First-principles data

BaHfSn2O7 in C2, monoclinic by HSE06 => volume per atom 16.1 Å³/atom
CuAgZnSiSe2Te2 in C2, monoclinic by PBEsol => volume per atom 24.8 Å³/atom
ZrV4Ru5 in P4/mmm, tetragonal by MACE-MPA-0 (machine-learned potential) => volume per atom 14.6 Å³/atom
LiInSi2O6 in C2/c, monoclinic by r²SCAN+D3(BJ) => volume per atom 11.1 Å³/atom; vs measured: volume = 11.19 Å³/atom (diffraction)